First-principles data

We ran GW (G0W0@PBE) on SnSiC2 (space group No. 186) (under biaxial strain of -0.8% in the (0001) plane) and found that its computed band gap is 1.63 eV. We ran r2SCAN on a two-dimensional crystal of HfSSe (remark: doubtful) and found that its EA is 4.91 eV. We ran PBEsol on stannite copper zinc germanium selenide (space group No. 121) (under biaxial strain of +2% in the (001) plane) and found that its mean atomic volume is 21.8 Å³ per atom. As measured, unstrained Cu2ZnGeSe4 (I-42m) has a volume of 21.73 Å³/atom (diffraction). When CdZnGe2O6 (space group R3) is calculated with RPBE+D3, the enthalpy of formation is -1.47 eV/atom. When a two-dimensional crystal of Si3H (-2% in-plane biaxial strain) is calculated with LDA (remark: without LO-TO splitting), the highest Γ-point phonon frequency is 2105 1/cm. We ran PBEsol on HfZr3Se8 (space group No. 38) and found that its enthalpy of formation is -1.08 eV/atom. When ZnCd3Se2Te2 (space group No. 156) is calculated with PBE, the polycrystalline shear modulus in the Voigt-Reuss-Hill approximation is 13.38 GPa, the polycrystalline Young's modulus (Hill) is 36.14 GPa, the elastic stiffness c11 is 56.38 GPa, the elastic stiffness c12 is 33.16 GPa, the elastic stiffness c13 is 27.85 GPa and the elastic stiffness c33 is 72.58 GPa. We ran PBEsol on tin disulfide (space group No. 87) (under uniaxial strain of +0.75% in the [001] direction) and found that its average lateral strain is -0.323 %. We ran r2SCAN on NaGa4 (space group No. 139) (under biaxial strain of -3.6% in the (001) plane) and found that its density of states within about 0.2 eV of the Fermi energy is 0.160 states/eV per atom, its strain energy is 20.68 meV per atom and its average of the two in-plane principal stresses (tension taken as positive) is -4.819 GPa. We ran PBEsol on Ga4AlSb5 (space group No. 82) (remark: doubtful: the gap is so narrow that the bands may be inverted) and found that its CBM effective mass is 0.02 m_e. When SnSSe (space group No. 10) (under uniaxial strain of +1% in the [001] direction) is calculated with PBE+D3, the computed band gap is 0.67 eV. When SnSSe (alloy, P-3m1) is measured, the band gap is 1.59 eV (nanostructure, diffuse reflectance). When Ti3Al3C5 (space group P63/mmc) is calculated with r2SCAN+SOC, the density of states within about 0.4 eV of the Fermi energy is 0.124 states/eV per atom. We ran PBEsol on germanium nitride (space group No. 220) (under uniaxial strain of +1.2% in the [110] direction) (remark: doubtful) and found that its reciprocal of the direction-averaged inverse hole effective mass is 1.502 m_e. We ran LDA on SiSn (space group Cm) (+3% biaxial strain in the (001) plane, other dimensions held) (remark: doubtful) and found that its density of states within about 0.4 eV of the Fermi energy is 0.435 states/eV per atom. We ran rev-vdW-DF2 on Ba2SeS (space group No. 123) (under biaxial strain of +3.6% in the (001) plane) (remark: without LO-TO splitting) and found that its highest Γ-point phonon frequency is 160 1/cm. When manganese chloride (space group No. 137) is calculated with PBE+D3(BJ) (remark: not the ground state), the mean atomic volume is 25.6 Å³ per atom. We ran PBEsol on Ag2In2SeS3 (space group No. 5) (remark: doubtful: the gap is so narrow that the bands may be inverted) and found that its CBM effective mass is 0.05 m_e. We ran LDA on a two-dimensional crystal of CPH6F and found that its CBM effective mass is 0.82 m_e. When Hf2ZrTiO8 (space group No. 111) (-4.5% biaxial strain in (001), no Poisson relaxation) is calculated with PBE, the computed minimum vertical band gap is 3.502 eV. We ran LDA on GeSi5N8 (space group No. 6) and found that its a is 7.627 Å, its length of lattice vector b is 2.920 Å, its cell length c is 7.651 Å, its ρ is 3.651 g/cc, its mean nearest-neighbour distance is 1.731 Å and its interaxial angle β in the conventional cell is 119.8 °. When α-PbO2-type titanium dioxide is calculated with SevenNet-0 (machine-learned potential), the mean atomic volume is 10.5 Å³ per atom. As measured, TiO2 (P42/mnm) has a volume of 10.39 Å³/atom (diffraction). When HfMoO5 (space group No. 6) (under biaxial strain of +1.5% in the (001) plane) is calculated with PET-OMat-S+D3(BJ) (machine-learned potential), the strain energy is 4.905 meV per atom and the average of the two in-plane principal stresses (tension taken as positive) is 3.740 GPa. We ran PET-OMat-S (machine-learned potential) on Fe2PdMn (space group No. 156) (remark: not the ground state) and found that its enthalpy of formation is 0.10 eV/atom. When Ba2LaNbO6 (space group No. 12) (under biaxial strain of +2% in the (100) plane) is calculated with PBE, the CBM effective mass is 0.87 m_e.